Calculated properties

Formula, Space group, Case, observed, Theory, Remark, Result
GaAlB2N4, P3m1, under 8 GPa pressure, -, PBE+D3(BJ), -, lattice constant a 2.586 Å; lattice constant c 12.53 Å; density 3.991 g/cm³; mean distance to the nearest neighbour 1.733 Å; shortest distance from N to its first shell of neighbours 1.493 Å; longest distance from N to its first shell of neighbours 2.086 Å
antiperovskite Fe3ZnC, -, -, -, PBE, -, lattice constant a 3.784 Å; density 7.505 g/cm³; mean distance to the nearest neighbour 2.049 Å; shortest distance from C to its first shell of neighbours 1.892 Å; longest distance from C to its first shell of neighbours 1.892 Å
TiWN2, P-6m2, +1% biaxial strain in the (0001) plane, -, PBEsol+SOC, "doubtful: the average over energy may be far from the value at the Fermi level itself, and can even change the other way", density of states within about 0.2 eV of the Fermi level 0.492 states/eV per atom
PdAl2, Fm-3m, -, -, PBE, -, density of states within about 0.2 eV of the Fermi level 0.391 states/eV per atom; mean Fermi velocity 10.50 10⁵ m/s
SrBi, Cmcm, at 6 GPa, -, revPBE, -, density of states within about 0.2 eV of the Fermi level 0.605 states/eV per atom; mean Fermi velocity 4.773 10⁵ m/s
HfTiSe2Te2, P3m1, "(0001)-plane biaxial strain: -1.5%, cell clamped out of plane", -, r2SCAN, -, density of states within about 0.2 eV of the Fermi level 0.249 states/eV per atom
alpha-titanium, -, -, "bulk modulus 108 GPa (polycrystal, annealed, commercial purity)", rev-vdW-DF2, -, bulk modulus 118 GPa
hexagonal zinc sulphide, -, uniaxial strain ε = -3.6% along [11-20], unstrained ZnS (P63mc): electron mass 0.28 m_e (experimental value quoted from Madelung's 1992 compilation), r2SCAN, -, mean electron mass 0.20 m_e
InGaAl2N4, I-4, uniaxial strain ε = -2.4% along [100], -, r²SCAN+D3(BJ)-ATM, -, lowest optical phonon at the zone centre (negative if imaginary) 180.3 cm⁻¹; mean electronic relative permittivity 5.156; long-wavelength refractive index (mean over directions) 2.271
Al2BN3, P3m1, -, -, r2SCAN, -, lattice constant a 2.950 Å; lattice constant c 14.29 Å; density 3.293 g/cm³; mean distance to the nearest neighbour 1.719 Å
HT-LCO, -, -, -, r²SCANh, -, calculated band gap 3.31 eV
hafnium silicate, P-3m1, under 2 GPa pressure, HfSiO4 (phase not stated) at ambient pressure: density 6.97 g/cm³, PBE, -, lattice constant a 5.501 Å; lattice constant c 10.17 Å; density 3.372 g/cm³; mean distance to the nearest neighbour 1.739 Å; shortest distance from Si to its first shell of neighbours 1.618 Å; longest distance from Si to its first shell of neighbours 1.659 Å